Calculated properties

r2SCAN meta-GGA predicts that BiO6RhSr3 (R-3c, No. 167) has an electronic band gap at the r2SCAN level without SOC of 2.06 eV.
r2SCAN meta-GGA predicts that BiTa3O9 (P21/m) has an electronic band gap at the r2SCAN level without SOC of 3.42 eV.
r2SCAN meta-GGA predicts that Zr2TiSe6 (C2/m) has an electronic band gap at the r2SCAN level without SOC of 0.25 eV.
r2SCAN meta-GGA gives Ba2YScO5 (Cmc21) an electronic band gap at the r2SCAN level without SOC of 3.70 eV.
r2SCAN meta-GGA gives Te2W (P-6m2, No. 187) an electronic band gap at the r2SCAN level without SOC of 1.04 eV. In the lab, Te2W (1T' monolayer, Pmn21) shows a band gap of 0.06 eV (monolayer, film, ARPES).
r2SCAN meta-GGA predicts that Cu2HfSTe2 (C2/m, No. 12) has an electronic band gap at the r2SCAN level without SOC of 0.05 eV.
r2SCAN meta-GGA gives C20H28Na2O26Zn (C2/m, No. 12) an electronic band gap at the r2SCAN level without SOC of 2.87 eV.
r2SCAN meta-GGA predicts that F (Cmce, No. 64) has an electronic band gap at the r2SCAN level without SOC of 3.82 eV.
r2SCAN meta-GGA predicts that Br6CaK2Mg (P21/c, No. 14) has an electronic band gap at the r2SCAN level without SOC of 5.28 eV.
r2SCAN meta-GGA gives N3Sr2Ta (Cmcm, No. 63) an electronic band gap at the r2SCAN level without SOC of 1.22 eV.
r2SCAN meta-GGA predicts that K4O4Pb (P-1, No. 2) has an electronic band gap at the r2SCAN level without SOC of 2.24 eV.
r2SCAN meta-GGA gives Br4Cl2Li3Y (C2, No. 5) an electronic band gap at the r2SCAN level without SOC of 4.57 eV.
r2SCAN meta-GGA predicts that I2LaO2Y (P4mm, No. 99) has an electronic band gap at the r2SCAN level without SOC of 3.76 eV.
r2SCAN meta-GGA predicts that CuAuAl2O4 (P-6m2) has an electronic band gap at the r2SCAN level without SOC of 1.38 eV.
r2SCAN meta-GGA gives scheelite-type CsTcO4 (I41/a) an electronic band gap at the r2SCAN level without SOC of 4.02 eV.
r2SCAN meta-GGA gives BiBr8KSn2 (P2/m, No. 10) an electronic band gap at the r2SCAN level without SOC of 1.93 eV.
r2SCAN meta-GGA predicts that O3PbZr (Pba2, No. 32) has an electronic band gap at the r2SCAN level without SOC of 3.51 eV.
r2SCAN meta-GGA predicts that BN (Fmm2, No. 42) has an electronic band gap at the r2SCAN level without SOC of 3.94 eV. Measurements on BN (phase not stated) find a band gap of 6.4 eV (300 K, indirect).
r2SCAN meta-GGA predicts that BeTe (R-3m, No. 166) has an electronic band gap at the r2SCAN level without SOC of 2.33 eV. As measured, BeTe (zinc blende, F-43m) has a band gap of 2.8 eV (300 K, indirect, optical reflection).
r2SCAN meta-GGA gives As2Ba2O7 (P-1, No. 2) an electronic band gap at the r2SCAN level without SOC of 4.40 eV.
r2SCAN meta-GGA gives AuF6In (P41212, No. 92) an electronic band gap at the r2SCAN level without SOC of 3.00 eV.
r2SCAN meta-GGA gives H2IN3Sr6 (P-3m1, No. 164) an electronic band gap at the r2SCAN level without SOC of 2.22 eV.
r2SCAN meta-GGA gives Be2MgO6Te (C2/c, No. 15) an electronic band gap at the r2SCAN level without SOC of 3.14 eV.
r2SCAN meta-GGA predicts that F6GaKTl2 (Fm-3m, No. 225) has an electronic band gap at the r2SCAN level without SOC of 5.05 eV.
r2SCAN meta-GGA predicts that Ba2CdSe3 (Pnma, No. 62) has an electronic band gap at the r2SCAN level without SOC of 2.20 eV.
r2SCAN meta-GGA gives AgRb2Sb (Cmcm, No. 63) an electronic band gap at the r2SCAN level without SOC of 1.51 eV.
r2SCAN meta-GGA gives anticotunnite Na2S an electronic band gap at the r2SCAN level without SOC of 2.90 eV.
r2SCAN meta-GGA gives C6H4IN3 (P21/c, No. 14) an electronic band gap at the r2SCAN level without SOC of 3.00 eV.
r2SCAN meta-GGA gives GeHgS (P3m1, No. 156) an electronic band gap at the r2SCAN level without SOC of 0.84 eV.
r2SCAN meta-GGA predicts that Cs2SnSe2S (C2/m) has an electronic band gap at the r2SCAN level without SOC of 2.44 eV.
r2SCAN meta-GGA gives Fr3Ca2I2Br5 (I4/mmm) an electronic band gap at the r2SCAN level without SOC of 4.73 eV.
r2SCAN meta-GGA predicts that Sr(BF4)Br (Pmn21) has an electronic band gap at the r2SCAN level without SOC of 5.54 eV.